DFT results

HSE06+D3 run on hexagonal Kr [P6₃/mmc, #194] finished: theoretical band gap = 8.64 eV [lab value: Kr (solid, Fm-3m): band gap = 11.7 eV (from Wannier series limit, n=2 and 3 lines, optical exciton series)]
HSE06 run on orthorhombic TiNiSb₂O₈ [Cmmm, #65] finished: theoretical band gap = 3.09 eV
r²SCAN+rVV10 run on orthorhombic Mo₂TaZrS₈ [Pmm2, #25], +2% biaxial strain in the (010) plane finished: theoretical band gap = 0.00 eV
HSE06 run on tetragonal TiGeSe [P4/nmm, #129] finished: theoretical band gap = 0.00 eV
r²SCANh run on tetragonal GaBa₃O₄F [I4/mcm, #140] finished: theoretical band gap = 5.59 eV
B1WC run on Mg2CdBN3 [P63/mmc] finished: theoretical band gap = 0.79 eV
PBEsol run on rhombohedral BiScS₃ [R3c, #161], -2% biaxial strain in the (0001) plane finished: theoretical band gap = 1.38 eV
HSE06 run on ZnSb4Te7 [P-3m1] finished: theoretical band gap = 0.24 eV
r2SCAN run on CaTiF6 [R-3m] finished: theoretical band gap = 4.76 eV
HSE06 run on tetragonal Nb₅Ge₃, at 5 GPa finished: theoretical band gap = 0.00 eV [lab value: Nb5Ge3 (I4/mcm) at ambient pressure: band gap = 0 eV (a metal, no gap)]
PBEsol run on orthorhombic W₅NbAl₂ [Cmmm, #65] finished: theoretical band gap = 0.00 eV
HSE03 run on kotulskite (PdTe) [P63/mmc], +3.38% shear strain between [1-100] and [0001] finished: theoretical band gap = 0.00 eV [lab value: unstrained PdTe (NiAs type, P63/mmc): band gap = 0 eV (a metal, no gap)]
r2SCAN run on orthorhombic FeLaMg₂Ba [Imma, #74], Imma order finished: theoretical band gap = 0.00 eV
PBEsol0 run on orthorhombic SnSi₅ [C222, #21] finished: theoretical band gap = 1.42 eV
LDA run on NiAs-type MgTe [P6₃/mmc, #194], -0.5% uniaxial strain along [1-100] finished: theoretical band gap = 0.74 eV [lab value: unstrained MgTe (F-43m): band gap = 3.6 eV]
PBEsol run on AuSbAs [P213], at 4 GPa finished: theoretical band gap = 0.00 eV
PBEsol run on beta-Mn-type Al₂Mo₃C, +1.6% uniaxial strain along [111], other dimensions held finished: theoretical band gap = 0.00 eV [lab value: unstrained Al2Mo3C (β-Mn type, P4332): band gap = 0 eV (a metal, no gap)]
TPSS run on orthorhombic Hg₂Pb₃S₄Te [Imm2, #44], on the lattice of Cd3Hg2S4Te finished: theoretical band gap = 0.55 eV
HSE06@PBE run on monoclinic ordered Ge₀.₁₂₅Si₀.₈₇₅ [Cm, #8], +1.6% biaxial strain in the (010) plane, other dimensions held finished: theoretical band gap = 1.05 eV
HSE06+D3(BJ) run on C4H2N2O4 [P21/c], at 6 GPa finished: theoretical band gap = 3.55 eV
AM05 run on monoclinic Mo₂ZnMgO₈ [P2, #3], +2.25% shear strain between [010] and [001] finished: theoretical band gap = 2.33 eV
rSCAN run on tetragonal NiMn [P4/mmm, #123], on the lattice of MnPd finished: theoretical band gap = 0.00 eV [lab value: unstrained NiMn (L1_0, P4/mmm): band gap = 0 eV (a metal, no gap)]
PBEsol run on orthorhombic InAu₄ [Imma, #74], on the lattice of Pt4In finished: theoretical band gap = 0.00 eV
HSE06 run on monoclinic InAlCr₂Se₆ [Cm, #8], spins ferromagnetic finished: theoretical band gap = 0.99 eV
PBEsol run on SnSi2O6 [C222] finished: theoretical band gap = 3.28 eV
rev-vdW-DF2 run on rhombohedral Pt₂TiS₆ [R3̄, #148] finished: theoretical band gap = 0.66 eV
HSE12 run on tetragonal Sn₂Mn₂Ba [I4/mmm, #139] finished: theoretical band gap = 0.00 eV
HSE06+D3 run on trigonal Al₆Se₅S [P3m1, #156], +1.5% biaxial strain in the (0001) plane finished: theoretical band gap = 1.96 eV
HSE06 run on orthorhombic PuNa₃O₄ [Fmmm, #69], +3.6% biaxial strain in the (001) plane (remark: doubtful) finished: theoretical band gap = 0.00 eV
r²SCAN0 run on monoclinic Sn₂PbMgSe₄ [P2/m, #10], +5.4% shear strain between [100] and [010] finished: theoretical band gap = 0.34 eV
revPBE0 run on rhombohedral C₃H₁₂AlN [R3m, #160] finished: theoretical band gap = 7.60 eV
AM05 run on defect chalcopyrite HgGa2Se4 [I-4], +3% uniaxial strain along [001] finished: theoretical band gap = 0.96 eV [lab value: unstrained HgGa2Se4 (defect chalcopyrite, I-4): band gap = 1.95 eV (298 K)]